PET-MAD-S 1.6 (machine-learned potential) run on LiCdAlTe3 (lithium cadmium aluminum telluride) (space group Cm) (remark: without LO-TO splitting) finished: highest Γ-point phonon frequency = 349 cm-1
rev-vdW-DF2 run on VHf2Se4Te2 (space group C2/m), at 3 GPa finished: electronic density of states near the Fermi level (within about 0.2 eV) = 0.521 states/eV per atom, spin polarisation of the electronic states near the Fermi level = 60.30 %, largest single-site spin moment (m_max) = 1.364 Bohr magnetons
DFT (PBEsol) run on NbHfCaNaO6 (space group F-43m) finished: cell volume per atom = 13 Å³/atom
evGW0@r2SCAN run on InSc2Al4N7 (indium scandium aluminum nitride) (space group R3m) finished: computed smallest valence-to-conduction band gap at the same k-point = 2.800 eV
optB88-vdW run on TaZnGa2 (space group P4/mmm), on the lattice of TaZnAl2 (remark: doubtful) finished: average electron speed at the Fermi level = 6.059 10⁵ m/s
DFT (PBEsol) run on GaS (space group I4/mmm) finished: cell volume per atom = 17 Å³/atom [measured: GaS (P63/mmc): volume = 21.57 Å³/atom (diffraction)]
HSE06 hybrid DFT run on CaYPt2Ga (space group Imm2) finished: lowest optical-branch frequency at the BZ center (negative for an imaginary mode) = 82.42 cm-1
DFT (PBEsol) run on RbHg2InTe4 (rubidium mercury indium telluride) (space group I222) (remark: without LO-TO splitting) finished: highest Γ-point phonon frequency = 190 cm-1
r2SCAN meta-GGA run on Hf4Co2NiIr (space group Pmm2) finished: electronic density of states near the Fermi level (within about 0.4 eV) = 0.697 states/eV per atom
PET-OMAD-S (machine-learned potential) run on Ta4W5 intermetallic (space group P-3m1) finished: cell volume per atom = 16 Å³/atom
r2SCAN meta-GGA run on La6InSe8 (space group Fm-3m) finished: electronic density of states near the Fermi level (within about 0.4 eV) = 0.400 states/eV per atom, G_Hill = 26.22 GPa, isotropic Young's modulus in the Voigt–Reuss–Hill (VRH) scheme = 68.63 GPa, elastic stiffness coefficient c11 = 140.6 GPa, elastic stiffness coefficient c12 = 19.39 GPa, elastic stiffness coefficient c44 = 13.78 GPa
PET-OMAD-S (machine-learned potential) run on NbMoSi (niobium molybdenum silicide) (space group Pnma), at 15 GPa finished: cell volume per atom = 14 Å³/atom
r2SCAN meta-GGA run on ZnMnBa2O2SeS (space group P3m1), spins ferromagnetic finished: largest single-site spin moment (m_max) = 4.373 Bohr magnetons
r2SCAN meta-GGA run on BaPtHgGa2 intermetallic (space group I-4m2) (remark: doubtful) finished: lattice constant c = 10.34 Å
MACE-MPA-0 (machine-learned potential) run on ScMn2In4 (space group I4/mmm) (remark: without LO-TO splitting) finished: highest Γ-point phonon frequency = 190 cm-1
OFR2 run on Rh3Al intermetallic (space group Pmmn) (remark: doubtful: it includes the strain energy of another functional's geometry) finished: formation energy from the elements = -0.4 eV atom⁻¹